| compound | space group | case | experiment | functional | remark | result |
|---|---|---|---|---|---|---|
| LiFe2B2 (lithium iron boride) | I4/mmm, #139 | same cell size and shape as MgFe2B2 | - | DFT-LDA | - | density of states within about 0.4 eV of the Fermi level 0.564 states/eV per atom; largest spin moment on one atom 1.470 μB; magnetocrystalline anisotropy (positive for an easy axis) 0.092 meV/atom; magnetocrystalline anisotropy per volume (positive for an easy axis) 1.552 MJ/m³; orbital moment of the most magnetic element 0.049 μB |
| Ca1 Cl6 Cs1 Sb1 | P312, #149 | - | - | HSE06 hybrid DFT | - | calculated smallest direct gap 4.461 eV; median energy of the optical transitions 9.135 eV |
| intermetallic HfZrCo4 | P-3m1, #164 | - | - | r2SCAN meta-GGA | - | formation energy -0.2 eV per atom |
| Pt5PdS12 (platinum palladium sulfide) | C2/m, #12 | +1.6% axial strain in the [100] direction | - | r2SCAN+D3(BJ) | - | calculated smallest direct gap 0.852 eV |
| IrPt4Ag3 | P3m1 | +1.5% biaxial strain in the (0001) plane | - | GGA-PBEsol | doubtful | largest spin moment on one atom 0.140 μB |
| W2Mo2Se3Te5 | P3m1 | -4.5% biaxial strain in the (0001) plane, other dimensions held | - | r2SCAN+rVV10 | - | calculated band gap 0.5 eV |
| C3H5N3O8 | Cmc21 | at 4 GPa | - | r2SCAN+D3(BJ) | without LO-TO splitting | highest zone-center phonon 3239 cm⁻¹ |
| beta-B2O3 | Cmc21 | - | B2O3 (amorphous): static permittivity = 3.2 (trace sodium oxide impurity) | GGA-PBEsol | - | static dielectric constant 6 |
| intermetallic FeCuGa2 | P4/mmm, #123 | +2.4% axial strain in the [001] direction | - | r2SCAN meta-GGA | doubtful: it relaxed to a cell whose proportions differ from the given one's by over 8% | density of states within about 0.2 eV of the Fermi level 0.329 states/eV per atom; mean Fermi velocity 6.422 10⁵ m/s; spin polarisation near the Fermi level -12.38 %; largest spin moment on one atom 2.519 μB; energy relative to the unstrained cell 1.562 meV/atom; uniaxial stress, positive in tension 2.224 GPa |
| intermetallic SrPtGa2Sn | I4mm, #107 | under 10 GPa pressure | - | GGA-PBEsol | - | density of states within about 0.2 eV of the Fermi level 0.354 states/eV per atom |
| Cd3ZnS4 (cadmium zinc sulfide) | R-3m, #166 | under 8 GPa pressure | - | r2SCAN meta-GGA | - | lattice constant a 3.685 Å; lattice constant c 36.43 Å; density 6.173 g/cm³; mean distance to the nearest neighbour 2.595 Å; shortest distance from Zn to its first shell of neighbours 2.515 Å; longest distance from Zn to its first shell of neighbours 2.515 Å |
| CaScAu2Ge2 | P-3m1 | - | - | AM05 | - | density of states within about 0.2 eV of the Fermi level 0.465 states/eV per atom |
| B-Ta2O5 | C2/c, #15 | +1.5% axial strain in the [100] direction | unstrained Ta2O5 (Pmmm): volume = 12.73 Å³/atom (diffraction) | TM | - | volume 12 Å³ per atom |
| NpN | P63/mmc | - | - | GGA-PBEsol | - | lowest optical phonon at the zone centre (negative if imaginary) 44.94 cm⁻¹ |
| Cd1 Ga4 Sb4 Se1 | R3m, #160 | - | - | HSE06 hybrid DFT | - | calculated smallest direct gap 0.774 eV |
| Ag2 S3 Sn1 Te1 Zn1 | Cm, #8 | +4.5% shear, axes [100] and [010] | - | GGA-PBEsol | - | energy relative to the unstrained cell 1.319 meV/atom; shear stress 0.391 GPa |
| C6H2Br4 | P21/c, #14 | - | - | PBEsol+D3(BJ) | - | calculated smallest direct gap 3.369 eV |
| NbRuCo | P63/mmc | - | - | HSE12 | - | density of states within about 0.2 eV of the Fermi level 0.360 states/eV per atom; shear modulus (Hill average) 135.7 GPa; Young's modulus (Hill average) 351.3 GPa; elastic constant C11 507.7 GPa; elastic constant C12 206.5 GPa; elastic constant C13 165.6 GPa |
| intermetallic NiAg3 | P4/nmm, #129 | - | - | optPBE-vdW | - | density of states within about 0.2 eV of the Fermi level 0.572 states/eV per atom; spin polarisation near the Fermi level -36.83 %; largest spin moment on one atom 0.390 μB |
| Mn2CoInN (manganese cobalt indium nitride) | P4/mmm, #123 | - | - | LDA+SOC | - | density of states within about 0.2 eV of the Fermi level 0.985 states/eV per atom; largest spin moment on one atom 1.342 μB; largest orbital moment on one atom, in size 0.009 μB |
| C2H2N2O | Pnma, #62 | under 1 GPa pressure | - | MACE-MPA-0+D3(BJ) (machine-learned potential) | - | volume 11 Å³ per atom |
| CaAuZn2Ge (calcium gold zinc germanide) | I4mm, #107 | - | - | HSE06 hybrid DFT | - | volume 20 Å³ per atom |
| LaAg3AuSi2 | Amm2 | - | - | N12 | doubtful: the k-mesh, or the interpolation on it, may be too coarse | density of states within about 0.2 eV of the Fermi level 0.338 states/eV per atom |
| CsBi2NbSe6 (cesium bismuth niobium selenide) | C2/m, #12 | - | - | r2SCAN meta-GGA | doubtful | electron effective mass 1.04 electron masses |
| Al4 Cd1 S1 Sb4 | R3m, #160 | - | - | SevenNet-0 (machine-learned potential) | - | shear modulus (Hill average) 16.78 GPa; Young's modulus (Hill average) 45.08 GPa; elastic constant C11 71.79 GPa; elastic constant C12 36.31 GPa; elastic constant C13 34.55 GPa; elastic constant C33 77.81 GPa |
| intermetallic Mn3Co4 | I4/mmm, #139 | - | - | GGA-PBEsol | doubtful | magnetic moment 1.9 μB per atom |
| Sr2FeNbO6 (strontium iron niobium oxide) | C2/m, #12 | +2.4% [010] uniaxial strain, lateral dimensions fixed | - | HISS | not the ground state | largest spin moment on one atom 4.252 μB; energy relative to the unstrained cell 6.808 meV/atom; uniaxial stress, positive in tension 7.225 GPa |
| Cs2HgSe2 (cesium mercury selenide) | C2/m, #12 | +1.2% biaxial strain parallel to (001) | unstrained Cs2HgSe2 (Pbam): band gap = 2.9 eV (powder, diffuse reflectance) | HSE06 hybrid DFT | - | calculated smallest direct gap 2.568 eV |
| Ca2Ni4AgSb3 | P-4m2 | on the lattice of Ca2Pd4AgSb3 | - | HISS+SOC | doubtful | density of states within about 0.2 eV of the Fermi level 0.411 states/eV per atom |
| intermetallic VCo4Ga3 | Cmcm, #63 | under 10 GPa pressure | - | SevenNet-0 (machine-learned potential) | - | volume 11 Å³ per atom |
| KAgMnCl6 | P312 | - | - | r2SCAN meta-GGA | - | magnetic moment 0.3 μB per atom |
| Cd2CrAl3O8 | R-3m | +3.38% shear strain between [11-20] and [0001] | - | r2SCAN meta-GGA | - | calculated band gap 2.5 eV |